Calculations on the (110) surface plane of tetragonal HgMgSi2P4 (space group I-4) with HSE06, as a correction to r²SCAN+rVV10 (remark: from the mean of two faces 0.4 eV apart) yield an ionisation energy calculated with HSE06 of 5.90 eV and a HSE06 electron affinity of the most stable surface of 3.72 eV.

With r²SCAN+rVV10, we obtain for monoclinic Ba2SiSe4 (space group P21/m) a calculated density of 4.89 g/cm^3, an energy relative to competing phases of -83 meV per atom and a cohesion energy of 4.59 eV per atom. When Ba2SiSe4 (P21/m) is measured, the density is 4.9 g/cm³ (monoclinic, calculated from X-ray cell).

With r²SCAN+rVV10, we obtain for TiNbN2 (space group P4/mmm) a magnetic moment of 0.0 μB per atom.

With r2SCAN, we obtain for interstitial He in Sr2Ta8O11 (space group I4/mmm) a binding energy of an extra helium atom to the host lattice of -1.32 eV, a volume change on inserting one He atom of 3.8 Å³ and a He-induced change in net cell magnetic moment (one atom added) of 0.00 Bohr magnetons.

Calculations on cubic Ir6Th2B (space group Fm-3m) with r2SCAN yield a volume per atom of 16 Å^3/atom.

With r2SCAN, we obtain for the (10-11) surface of BiZr4Te3 (space group P-6m2) a surface energy of 0.8 J/m^2.

Calculations on SrAlGeH (space group P3m1) with r2SCAN yield a magnetic moment of 0.0 μB per atom.

With r²SCAN+U, we obtain for orthorhombic UNaO3 (space group Pnma) a calculated density of 7.27 g/cm^3 and an energy relative to competing phases of -56 meV per atom. Experiment gives it a density of 7.2 g/cm³ (orthorhombic CaTiO3 type, X-ray density, X-ray powder diffraction).

With r2SCAN, we obtain for PtZr7O16 (space group P1) a heat of formation of -3.3 eV per atom.

Calculations on rock-salt ScN (nonmagnetic calculation) with r²SCAN+rVV10 yield a volume per atom of 11 Å^3/atom. When ScN (Fm-3m) is measured, the volume is 10.94 Å³/atom (diffraction).

Calculations on cubic RhTe2 (space group Pa-3) with PBEsol yield a calculated density of 8.96 g/cm^3, an energy relative to competing phases of 7 meV per atom and a density of states at the Fermi energy of 0.67 per eV per atom. Measurements on RhTe2 (Pa-3) find a density of 8.89 g/cm³ (pyrite, polycrystal, X-ray density from lattice parameter).

Calculations on the (11-20) surface of WC-type VN (space group P-6m2) with r2SCAN yield a workfunction of 4.2 eV. In the lab, VN (Fm-3m) shows a work function of 3.56 eV.

With r²SCAN+rVV10, we obtain for the (110) surface of K2Sb4S7 (space group C2/c) a surface energy of 0.3 J/m^2.

Calculations on CaO with r2SCAN yield a volume per atom of 14 Å^3/atom. Experiment gives it a volume of 13.92 Å³/atom (300 K, diffraction).

Calculations on SrCa3Ag4 (space group Pmm2) with r2SCAN yield a volume per atom of 28 Å^3/atom.

With r2SCAN, we obtain for cubic Laves phase LaAl2 (space group Fd-3m) a γ (most stable face and termination) of 0.99 J/m^2 and an electron work function for the energetically most favorable surface orientation and termination of 2.97 eV.